Relaxed structures from a DFT study of CdTe (F-43m) with N on 6.25% of the Te sites (9.0×10²⁰ cm⁻³); periodic array of neutral dopants, at the undoped r2SCAN+rVV10 lattice

They can include metastable forms, forms that only their symmetry keeps from distorting, and reference structures, such as a clean host or a free molecule. Many lattices were held, and may come from another functional.

A doped cell (Cd16NTe15), relaxed in r2SCAN on the undoped crystal's lattice:
{"group": "I-43m", "cell": {"a": 13.034}, "sites": [["Cd", "8c", 0.0972, 0.0972, 0.9028], ["Cd", "24g", 0.1257, 0.3716, 0.6284], ["N", "2a", 0, 0, 0], ["Te", "6b", 0, 0, 0.5], ["Te", "24g", 0.0029, 0.243, 0.757]]}
